MnFePd₃Ni₃ intermetallic [Amm2, No. 38], +0.75% uniaxial strain along [010]
functional: GGA-PBE
volume: 13 Å³ per atom

PtCuAl₂ intermetallic [P2/m, No. 10]
functional: GGA-PBEsol
volume: 14 Å³ per atom

Cs₂SnGeI₆ [P4/m, No. 83]
functional: GGA-PBE
volume: 46 Å³ per atom

NaSbTe₂ [P4/mmm, No. 123]
functional: GGA-PBEsol
volume: 29 Å³ per atom

Ga₅PAs₄ [R3m, No. 160], +0.5% biaxial strain in the (0001) plane
functional: r²SCAN
volume: 22 Å³ per atom

lutetium scandium nitride LuSc₂N₃ [Immm, No. 71], +2.4% uniaxial strain along [001]
functional: GGA-PBE
volume: 12 Å³ per atom

hafnium zirconium nitride HfZr₅N₆ [C2/m, No. 12], -0.75% biaxial strain in the (010) plane
functional: r²SCAN
volume: 12 Å³ per atom

δ-TiN, at 10 GPa
functional: optB88-vdW
volume: 9 Å³ per atom
measured: TiN (Fm-3m) at ambient pressure: volume = 9.51 Å³/atom (diffraction)